When BaAl2TiO6 (Imm2) is calculated with SevenNet-0 (machine-learned potential), the softest optical mode frequency at q = 0 (negative if unstable) is -137.8 cm^-1. We ran MACE-MPA-0 (machine-learned potential) on Ga4Al3As7 (Cm) and found that its Hill-averaged shear modulus GH is 34.16 GPa and its Hill Young's modulus EH is 88.63 GPa. When HFeO2 (α (goethite), Pnma) is measured, the ordered moment is 4 μB (for Fe). When HFeO2 (Cmcm) is calculated with PBEsol (remark: not the ground state), the spin polarisation near the Fermi level is -17.51 % and the max. atomic spin moment ms is 3.266 μB. We ran LDA on ordered Cd0.5Zn0.5S (P-4m2) and found that its V/N is 21.1 Å³/atom. When ordered WS1.25Se0.75 (Pm) ((001) in-plane biaxial strain of +1%) is calculated with LDA, the conduction-band effective mass is 0.48 m_e. We ran PBEsol on SnGe2S3 (Cm) (remark: doubtful: it relaxed to a cell whose proportions differ from the given one's by over 8%) and found that its V/N is 21.3 Å³/atom. Experiment gives unstrained InP (F-43m) a band gap of 1.35 eV (300 K). When InP (-0.75% uniaxial strain parallel to [110]) is calculated with GLLB-SC, the calculated bandgap is 1.34 eV. When ScInGa2O6 (P-3m1) is calculated with LDA, the C13 is 150.4 GPa, the C33 is 297.1 GPa, the C44 is 102.8 GPa, the VRH Poisson's ratio is 0.320, the polycrystalline longitudinal sound velocity is 7.317 km/s and the aggregate shear-wave velocity VS is 3.768 km/s. We ran TASK on Ag2LiScCl6 (Fm-3m) (at p = 3 GPa) and found that its calculated bandgap is 3.68 eV. When VNbO5 (Pm) is calculated with r²SCANh, the calculated Eg (direct) is 2.486 eV. When K4CdP2 (R-3m) is calculated with MACE-MPA-0 (machine-learned potential), the V/N is 35.8 Å³/atom. When ordered Sn0.5Ge0.25Si0.25 (R3m) ((0001) in-plane biaxial strain of +3.6%) is calculated with LDA, the total energy per atom referenced to zero strain is 26.48 meV/atom and the mean biaxial stress (tension positive) is 4.013 GPa. We ran LDA on HfMo2ReS8 (P3m1) (-1.5% uniaxial strain parallel to [0001]) and found that its calculated bandgap is 0.00 eV. In experiments on Y (P63/mmc), the volume is 33.01 Å³/atom (diffraction). We ran PBE on hcp Y (P63/mmc) and found that its V/N is 32.8 Å³/atom. In the lab, unstrained WO3 (P21/c) shows an electron mass of 0.9 m_e (298 K, approximate value). When WO3 (P-421m) (biaxially strained by +2.4% in the (001) plane, cell otherwise fixed) is calculated with r²SCAN (remark: doubtful), the conduction-band effective mass is 0.48 m_e. When Y2PdInSn4 (P4/mmm) (+3% uniaxial strain parallel to [110]) is calculated with PET-OMat-S (machine-learned potential), the V/N is 24.3 Å³/atom.